First-principles data

CdInGaTe4 in I-4, no. 82 by r2SCAN+rVV10 → theoretical density 5.74 g/cm^3, energy above the convex hull of competing phases -3 meV per atom, atomization energy per atom 2.89 eV/atom
Lu2Hf2O7 in Ama2, no. 40 by r2SCAN meta-GGA → theoretical density 9.87 g/cm^3, energy above the convex hull of competing phases 55 meV per atom, atomization energy per atom 7.54 eV/atom; vs experiment: Lu2Hf2O7 (defect-fluorite, Fm-3m): density 9.95 g/cm³
LiVF4 in I4_1md, no. 109 by r2SCAN+rVV10, under hydrostatic pressure → B (hydrostatic compression) 80 GPa
sulvanite-type Cu3TaSe4 in P-43m by r2SCAN+D4 → theoretical density 6.40 g/cm^3, energy above the convex hull of competing phases -72 meV per atom
Cs2RbBe2TaO6 in P-3m1, no. 164 by HSE06 hybrid DFT → calculated minimum direct band gap 4.65 eV, theoretical density 5.64 g/cm^3, energy above the convex hull of competing phases 139 meV per atom
MnO in P42/mnm by r2SCAN+U+rVV10 → formation energy per atom -1.9 eV/atom; vs experiment: MnO (Fm-3m): formation enthalpy -384.9 kJ/mol, or -1.995 eV/atom (298 K)
Au2O(BO3) in C2/m by r2SCAN+rVV10 → formation energy per atom -0.9 eV/atom
Y(OH)F2·H2O in P2_1/c, no. 14 by r2SCAN+rVV10 → formation energy per atom -2.5 eV/atom
InCl in Cmcm by r2SCAN+rVV10 → volume per atom 28 Å^3/atom; vs experiment: InCl (P213): volume 29.56 Å³/atom (diffraction)
TlFeCl4 in I4_1/a, no. 88 by r2SCAN+U+rVV10 → formation energy per atom -1.1 eV/atom
α-Li7VN4 by r2SCAN meta-GGA → theoretical density 2.37 g/cm^3, energy above the convex hull of competing phases 8 meV per atom, atomization energy per atom 3.82 eV/atom; vs experiment: Li7VN4 (fluorite superstructure, P-43n): density 2.33 g/cm³ (X-ray diffraction)
BiUO4 in R-3m, no. 166 by r2SCAN meta-GGA → theoretical density 10.38 g/cm^3, energy above the convex hull of competing phases -9 meV per atom, atomization energy per atom 5.80 eV/atom